Simulation summary

formula & space group & case & lab value & method & remark & result \\
\hline
BaPbCl4 & P4/mmm & (101) surface, 4.1 Å film & - & HSE06 & - & calculated smallest direct gap 4.492 eV \\
PdGaAl & I4mm & - & - & PBEsol & - & density of states within about 0.4 eV of the Fermi level 0.238 states/eV per atom \\
Sc2Co3Ga & P63/mmc & - & - & PBEsol & doubtful: it relaxed to a cell whose proportions differ from the given one's by over 8% & transverse speed of sound in a polycrystal 3.000 km/s; elastic Debye temperature 419.2 K \\
MgPtIn & - & (110) film, about 11 Å thick, with Pb for the outermost In & - & TM & - & work function 4.04 eV \\
orthorhombic GeO$_{2}$ (germanium dioxide) & Pna2$_{1}$ & (100) surface, 5.2 Å film & bulk GeO2 (rutile, P42/mnm): band gap = 4.68 eV (10 K, optical absorption) & HSE06 & - & calculated smallest direct gap 5.530 eV \\
AuBi$_{2}$As & - & film, in (11-20) orientation,, about 10 Å thick (on the ordered crystal's own axes), with Cu for the outermost Au & - & PBEsol & doubtful & density of states within about 0.2 eV of the Fermi level 0.465 states/eV per atom \\
(100)-oriented tetragonal SrInAlTe$_{4}$ surface & P4/nbm & 12.4 Å film & - & HSE06 & - & surface energy 0.17 J/m² \\
(0001)-oriented rhombohedral La$_{2}$Pd$_{6}$B surface & R-3m & 15.4 Å film & - & r2SCAN+SOC & - & density of states within about 0.2 eV of the Fermi level 0.285 states/eV per atom \\
powellite (calcium molybdate) & - & vanadium replacing molybdenum, 1 in 8 & - & LDA & - & net spin moment of the cell 1.004 μB; largest spin moment on one atom 0.152 μB \\
(110)-oriented cubic MgCuP surface & F-43m & 4.1 Å film & - & PBEsol & - & ionization energy 3.35 eV \\
LaLu3Cr4C2Si4 & Amm2 & - & - & r2SCAN+rVV10 & - & formation energy -0.45 eV per atom \\
(110)-oriented tetragonal Ru$_{2}$CoCuAl$_{4}$ surface & P4mm & 10.5 Å film & - & HSE06 & doubtful & work function 4.77 eV \\
V4Pd4Ag3Au & C2 & - & - & PET-OMat-S (machine-learned potential) & - & transverse speed of sound in a polycrystal 2.407 km/s; elastic Debye temperature 323.6 K \\
(010)-oriented orthorhombic Y$_{3}$Sc$_{2}$InN$_{6}$ surface & Cmmm & 7.1 Å film & - & HSEsol & - & calculated band gap 2.16 eV \\
cubic MnCo$_{2}$Sn & Fm-3m & rhodium replacing cobalt, 1 in 16 & - & MACE-MPA-0 (machine-learned potential) & - & substitution energy -0.43 eV \\
Pd5CdP & P4/mmm & Se substituting for P, 1 in 4 & - & PBEsol+DMFT & - & largest lasting moment of a d shell in the paramagnet 0.009 μB; largest instantaneous moment of a d shell 0.680 μB \\
rhombohedral Cu$_{2}$Cr$_{3}$SbS$_{8}$ & R-3m & - & - & PBEsol+DMFT & - & largest lasting moment of a d shell in the paramagnet 3.085 μB; largest instantaneous moment of a d shell 3.318 μB \\
tetragonal CaNiSb$_{2}$ & P4/nmm & neutral calcium vacancy, 32-atom cell & - & r2SCAN & - & mean outward shift of the defect site's first shell of neighbours -0.018 Å; largest shift of a host atom 0.178 Å \\
(110)-oriented orthorhombic MgPdAu$_{6}$ surface & Fmmm & 9.3 Å film & - & r2SCAN & - & density of states within about 0.2 eV of the Fermi level 0.348 states/eV per atom \\
(001)-oriented orthorhombic YNiIn$_{2}$ surface & Cmcm & 3.6 Å film & - & PBEsol & - & work function 3.96 eV \\
monoclinic PbAt$_{2}$ & C2/m & iodine replacing astatine, 1 in 24 & - & rVV10 & - & substitution energy -0.45 eV \\
(010)-oriented monoclinic CoPTe surface & P2$_{1}$/c & 5.8 Å film & - & LDA & doubtful: it includes the strain energy of another functional's geometry & surface energy 1.32 J/m² \\
monoclinic InSbS$_{4}$ & P2/m & ultrathin sheet, 1 layer & - & r2SCAN+rVV10 & - & cleavage energy 0.27 J/m² \\
trigonal SrAuSi & P3m1 & neutral silicon vacancy, 54-atom cell & - & PBEsol & - & density of states within about 0.4 eV of the Fermi level 0.537 states/eV per atom \\